Calculations on Hf2WTaO8 (Cmmm) (-2% (001) biaxial strain) with SevenNet-l3i5 (machine-learned potential) yield a V/N of 12 A^3/atom.
Calculations on VNbC2 (Fd-3m) with DFT (PBE) yield a V/N of 10 A^3/atom.
Calculations on CoPd (R-3m) with MACE-MPA-0 (machine-learned potential) yield a V/N of 13 A^3/atom.
Calculations on Cd2ZnTe3 (Cm) with Stillinger-Weber (force field) yield a V/N of 32 A^3/atom.
Calculations on face-centered cubic aluminum with SevenNet-l3i5 (machine-learned potential) yield a V/N of 16 A^3/atom. Measurements on it find a volume of 16.41 Å³/atom (diffraction).
With DFT (PBEsol), we obtain for antiperovskite lithium oxychloride a V/N of 12 A^3/atom.
Calculations on Cs2SnI6 (Fm-3m) with r2SCAN meta-GGA yield a V/N of 46 A^3/atom. As measured, it has a volume of 43.67 Å³/atom (293 K, diffraction).
With PET-OMAD-S (machine-learned potential), we obtain for Zr2N (P42/mnm) (+3.6% uniaxial strain along [001]) a V/N of 16 A^3/atom.
Calculations on In4Al2P3Sb3 (P3m1) with PBE+D3 yield a V/N of 29 A^3/atom.
Calculations on NbTi3O8 (C2/m) (+1.2% (001) biaxial strain) with PET-OMat-S (machine-learned potential) yield a V/N of 11 A^3/atom.
Calculations on dimanganese arsenide (P4/nmm) (spin polarisation off) with DFT (PBEsol) yield a V/N of 12 A^3/atom. Experimentally, Mn2As (P4/nmm) has a volume of 14.86 Å³/atom (diffraction).
With r2SCAN meta-GGA, we obtain for NaNb4O5F (P4/mmm) (-2% biaxial strain in the (001) plane) a V/N of 13 A^3/atom.
Calculations on Sr2ZrNbO6 (P4/mmm) (started as P4/mmm) with DFT (PBEsol) yield a V/N of 14 A^3/atom.
With LAK, we obtain for rock-salt zirconium nitride (Fm-3m) a V/N of 12 A^3/atom. As measured, ZrN (Fm-3m) has a volume of 11.99 Å³/atom (diffraction).
With DFT (PBEsol), we obtain for ScAl3O6 (R3) a V/N of 9 A^3/atom.
Calculations on Ga2ScBN4 (P3m1) with rev-vdW-DF2 yield a V/N of 10 A^3/atom.
Calculations on hafnium tetrachloride (P2/c) (-0.75% (001) biaxial strain) with PBE+D3(BJ) yield a V/N of 27 A^3/atom. In the lab, unstrained HfCl4 (P2/c) shows a volume of 27.35 Å³/atom (diffraction).
Calculations on TiTaSiGe (Pmmm) with DFT (PBEsol) yield a V/N of 15 A^3/atom.
With MACE-MPA-0 (machine-learned potential), we obtain for LiInHf2O6 (Pmm2) a V/N of 15 A^3/atom.
With DFT (PBE), we obtain for HfSe2 (P21/c) a V/N of 24 A^3/atom.
With DFT (PBEsol), we obtain for YSc3AlN5 (Cm) a V/N of 11 A^3/atom.
Calculations on SrAl2ZrO6 (R32) with rigid-ion Morse (force field) yield a V/N of 10 A^3/atom.
With DFT (PBEsol), we obtain for GaAl5N3As3 (P3m1) a V/N of 16 A^3/atom.
With r2SCAN meta-GGA, we obtain for HfHg2 (Fd-3m) a V/N of 21 A^3/atom.